Simulation summary

Crystal, Space group, Case, Method, Remark, Result, measured
tetragonal Sr2CaInN, "P4/mmm, #123", -, r2SCAN, -, "density of states within about 0.2 eV of the Fermi level 0.831 states/eV per atom; Drude plasma energy (mean over directions) 3.023 eV; Drude plasma energy (in the basal plane) 2.852 eV; Drude plasma energy (along c) 3.338 eV; resistivity times mean free path, ρλ (mean over directions) 19.67 10⁻¹⁶ Ω m²; resistivity times mean free path, ρλ (in the basal plane) 21.33 10⁻¹⁶ Ω m²", -
rhombohedral RbK2ScBr6, "R3, #146", -, rev-vdW-DF2, -, computed smallest direct gap 3.397 eV, -
rhombohedral RuMn, "R-3m, #166", -, HSE06, not the ground state; doubtful, density of states within about 0.2 eV of the Fermi level 0.995 states/eV per atom; mean Fermi velocity 4.592 10⁵ m/s, -
triclinic PdPtS4Cl4, "P-1, #2", -, LDA, -, formation energy -0.56 eV/atom, -
rhombohedral Na2InAsI6, "R3, #146", -, PET-OMAD-S (machine-learned potential), without LO-TO splitting, highest zone-center phonon 154 cm-1, -
tetragonal Y2PdCd, "P4/mmm, #123", -, r2SCAN, -, "density of states within about 0.2 eV of the Fermi level 0.568 states/eV per atom; mean Fermi velocity 5.331 10⁵ m/s; Drude plasma energy (mean over directions) 4.603 eV; Drude plasma energy (in the basal plane) 4.772 eV; Drude plasma energy (along c) 4.243 eV; resistivity times mean free path, ρλ (mean over directions) 13.93 10⁻¹⁶ Ω m²", -
monoclinic Lu3HfPd4, "Cm, #8", -, r2SCAN, -, density 11.64 g/cm³; mean distance to the nearest neighbour 2.771 Å; lattice constant a 7.046 Å; lattice constant b 9.007 Å; lattice constant c 5.375 Å; β of the conventional cell 109.2 °, -
monoclinic TaNbPt2Pd8, "C2/m, #12", "ε = +4.5% along [100], all other strain components zero", r2SCAN, -, lowest optical phonon at the zone centre (negative if imaginary) 26.85 cm⁻¹, -
Ca2Pd2CoNiP4, C222, -, r2SCAN+rVV10, -, formation energy -0.86 eV/atom, -
MgAl2O4, Cmcm, +1.5% uniaxial strain along [100], PBEsol, without LO-TO splitting, highest zone-center phonon 786 cm-1, "unstrained MgAl2O4 (cubic spinel, Fd-3m): highest zone-centre phonon = 768 cm⁻¹ (single crystal, confocal Raman)"
ZnTiPt6, P4/mmm, -, PBEsol, -, lowest optical phonon at the zone centre (negative if imaginary) 86.87 cm⁻¹; resistivity from phonons at 300 K (in the basal plane) 17.62 μΩ cm; resistivity from phonons at 300 K (along c) 19.57 μΩ cm; electron-phonon coupling constant λ 0.308; electrons' mean free path at 300 K 6.619 nm, -
Pb2HgSn3S6, C2/m, -, PBEsol, -, bulk modulus 47 GPa, -
chalcopyrite AgAlS2, I-42d, -1.2% biaxial strain in the (110) plane, r2SCAN, -, lattice constant a 5.723 Å; lattice constant c 10.22 Å; density 3.951 g/cm³; mean distance to the nearest neighbour 2.322 Å; shortest distance from Ag to its first shell of neighbours 2.549 Å; longest distance from Ag to its first shell of neighbours 2.559 Å, "unstrained AgAlS2 (I-42d): a = 5.695, c = 10.26 Å; unstrained AgAlS2 (chalcopyrite, I-42d): density = 3.94 g/cm³"
tetragonal Sc2CoIn, "P4/mmm, #123", -0.5% isotropic strain within the (100) plane, PBEsol, -, volume 18.1 Å³/atom, -
monoclinic Rb2Zn2OSe2, "C2/m, #12", uniaxial strain ε = -1% along [100], PBEsol, -, volume 23.3 Å³/atom, -
CaAl, Cmcm, -, r2SCAN, doubtful: it relaxed to a cell whose proportions differ from the given one's by over 8%, density of states within about 0.2 eV of the Fermi level 0.493 states/eV per atom; mean Fermi velocity 5.783 10⁵ m/s, -
tetragonal Rb2MgI4, "I4/mmm, #139", -, PBEsol, -, bulk modulus 14 GPa, -
monoclinic Mg2ZnSSeTe, "C2, #5", -, PBEsol, -, volume 25.6 Å³/atom, -
rhombohedral HfSn2S6, "R-3, #148", at 1.5 GPa, r2SCAN+D3(BJ), -, volume 22.1 Å³/atom, -
orthorhombic Hf2TiCoV4Ge4, "Amm2, #38", at 10 GPa, SG4, -, density of states within about 0.4 eV of the Fermi level 0.718 states/eV per atom, -
CuTlSe2, I-42d, on the lattice of CuInSe2, LDA, without LO-TO splitting, highest zone-center phonon 248 cm-1, -
CoPt2Al4, R-3m, -1.2% biaxial strain in the (0001) plane, r2SCAN, -, lowest optical phonon at the zone centre (negative if imaginary) 90.04 cm⁻¹, -
A15-type V3Ge, -, -, TM, -, density of states within about 0.2 eV of the Fermi level 1.491 states/eV per atom, -
orthorhombic HgP2, "Pna21, #33", uniaxial strain ε = -0.75% along [001], LDA, -, computed smallest direct gap 1.175 eV, -
spinel Ge3N4, -, -, r2SCAN, -, volume 9.9 Å³/atom, -
monoclinic BaSr3Mg2As2P2, "Cm, #8", -, r2SCAN+D3(BJ), doubtful: it includes the strain energy of another functional's geometry, formation energy -1.25 eV/atom, -
monoclinic Ga3AlSb2PN, "Pm, #6", -, HSE06, -, computed band gap 0.00 eV, -
wurtzite InSb, -, shear strain of +3% between the [0001] and [1-100] directions, TPSS, -, energy relative to the unstrained cell 1.540 meV/atom; shear stress 0.464 GPa, -
orthorhombic ordered BaSe0.25Te0.75, "Cmmm, #65", -1.6% isotropic strain within the (001) plane, SevenNet-0 (machine-learned potential), -, "energy relative to the unstrained cell 1.745 meV/atom; mean in-plane stress, positive in tension -0.539 GPa", -
hexagonal Ni3InSn2, "P6/mmm, #191", +1.5% isotropic strain within the (0001) plane, HSE06, -, volume 17.3 Å³/atom, -
K6AgAuO2, P-6m2, -, PBEsol, -, computed smallest direct gap 0.920 eV, -
rhombohedral Y2Co3Al, "R-3m, #166", -, r2SCAN+rVV10, -, density of states within about 0.4 eV of the Fermi level 1.023 states/eV per atom, -